r2SCAN+D3(BJ)-ATM predicts that Bi2SbGaSe6 [R3m, No. 160] has a theoretical E_g^dir of 0.553 eV.
DFT-LDA gives W2FeB2 [P4/mbm, No. 127] (+1.5% uniaxial deformation along [001]) a theoretical E_gap of 0.0 eV.
EAM (force field) predicts that WMg6 [Fm-3m, No. 225] has a volume of 24 Å^3/atom.
SevenNet-0+D3(BJ) (machine-learned potential) gives ZnCdH4F8 [F222, No. 22] a B_0 of 72 GPa.
PET-OMAD-S (machine-learned potential) predicts that Ag2CaI4 [C2/m] (remark: without LO-TO splitting) has a highest phonon wavenumber at q = 0 (without LO–TO splitting) of 183 cm^-1.
MACE-MPA-0 (machine-learned potential) gives CaAuGa6 [P4/mmm, No. 123] ((001) in-plane biaxial strain of -1.5%) a strain energy of 1.341 meV atom⁻¹ and an average in-plane normal stress (+ tensile, − compressive) of -0.679 GPa.
PET-OMat-S (machine-learned potential) predicts that Nb2Mo5 [R-3m, No. 166] has a B_0 of 229 GPa.
mTASK gives 3R-copper aluminum dioxide (-2% uniaxial deformation along [0001]) (remark: doubtful) a direction-averaged hole mass m_h (harmonic mean) of 2.807 m0. In the lab, unstrained CuAlO2 (delafossite 3R, R-3m) shows a hole mass of 0.6 m_e (single crystal, in the basal plane, 300 K, ARPES).
DFT (PBEsol) predicts that Mg4Se3S [P-43m, No. 215] has a theoretical E_gap of 2.6 eV.
MACE-MPA-0 (machine-learned potential) gives Sr2HfSnO6 [C2/m, No. 12] a volume of 14 Å^3/atom.
SevenNet-0 (machine-learned potential) gives NbIr2Co [P4/mmm, No. 123] a ΔH_f of -0.4 eV atom⁻¹.
rSCAN predicts that Na2MgIBr3 [Immm, No. 71] (at 1.5 GPa) has a theoretical E_g^dir of 4.204 eV.
WC predicts that FeCo4Pt [F-43m] (on the lattice of NbCo4Pt) has a net spin moment of 1.7 μ_B/atom.
BEEF-vdW predicts that Ir7Ni3 [C2/m] (+1.5% biaxial strain in the (001) plane) has a D(E) averaged from about 0.2 eV below to about 0.2 eV above E_F of 1.458 states/eV per atom, a spin polarization near the Fermi level of 1.27 % and a largest atomic spin magnetic moment of 0.470 Bohr magnetons.
vdW-DF-C09 gives Hg4SnS5 [R-3m, No. 166] a ΔH_f of -0.5 eV atom⁻¹.
MACE-MPA-0 (machine-learned potential) predicts that Cd4S2SeTe [P3m1, No. 156] has a Hill shear modulus of 13.57 GPa, a Hill Young's modulus E_H of 36.69 GPa, an elastic stiffness coefficient c11 of 58.82 GPa, an elastic stiffness coefficient c12 of 34.14 GPa, an elastic stiffness coefficient c13 of 28.49 GPa and an elastic stiffness coefficient c33 of 70.83 GPa.
vdW-DF2 gives Ga5Al3AsSb7 [Pmm2, No. 25] (remark: doubtful: it includes the strain energy of another functional's geometry) a ΔH_f of -0.2 eV atom⁻¹.
DFT-LDA predicts that Ru3Co2Al5 [R-3m] has a volume of 12 Å^3/atom.
r2SCAN+D3(BJ) predicts that BiNS2F6 [Cmmm] (remark: doubtful: two programs disagree under rev-vdW-DF2) has a direction-averaged hole mass m_h (harmonic mean) of 1.202 m0.
r2SCAN meta-GGA gives SrLa2HfO6 [R-3, No. 148] a B_0 of 102 GPa.
PET-OMat-S (machine-learned potential) predicts that YAg4In [Cmmm, No. 65] (remark: without LO-TO splitting) has a highest phonon wavenumber at q = 0 (without LO–TO splitting) of 214 cm^-1.
PET-OMat-S (machine-learned potential) predicts that Pb5Se4Te [P-6m2, No. 187] has a volume of 38 Å^3/atom.
PET-OMat-S (machine-learned potential) predicts that Cu2Ge2SSe3 [Cmmm, No. 65] (remark: without LO-TO splitting) has a highest phonon wavenumber at q = 0 (without LO–TO splitting) of 224 cm^-1.
DFT (PBEsol) gives K4CuAgSbBi [Cm, No. 8] (+1.5% uniaxial deformation along [001], cell otherwise fixed) a direction-averaged hole mass m_h (harmonic mean) of 1.253 m0, a strain energy of 0.504 meV atom⁻¹ and a tension-positive uniaxial stress of 0.401 GPa.
PET-OMat-S (machine-learned potential) predicts that Pt16BiAs [C2/m] has a ΔH_f of 0.0 eV atom⁻¹.
HSE06 hybrid DFT predicts that indium(II) sulfide [I4/mmm, No. 139] has a theoretical E_gap of 0.7 eV. In experiments on InS (orthorhombic, Pnnm), the band gap is 1.9 eV.
DFT-LDA gives LiO2I [Cmcm, No. 63] a theoretical E_g^dir of 1.654 eV.
vdW-DF predicts that Cd2ZnS2Se [Imm2] has a volume of 27 Å^3/atom.
r2SCAN meta-GGA gives Na2AuCoO4 [Pm, No. 6] ((100) in-plane biaxial strain of -1%) a largest atomic spin magnetic moment of 1.675 Bohr magnetons.
HSE06 hybrid DFT gives Fe5Ge2 [Ibam, No. 72] ((001) in-plane biaxial strain of -2%) a D(E) averaged from about 0.4 eV below to about 0.4 eV above E_F of 0.370 states/eV per atom, a spin polarization near the Fermi level of -37.01 % and a largest atomic spin magnetic moment of 2.898 Bohr magnetons.
r2SCAN meta-GGA predicts that NbZr3SnO10 [R3m] has a mass density of 6.531 g cm⁻³, an average nearest-neighbor distance of 2.166 Å, a unit-cell parameter a of 3.575 Å, a cell length c of 44.45 Å and a ⟨d⟩ from the Nb site to its 8 NNs of 2.149 Å.
rev-vdW-DF2 gives LaH2Br [R-3m, No. 166] (applied [11-20]–[0001] shear of +1.5%) a theoretical E_g^dir of 2.794 eV.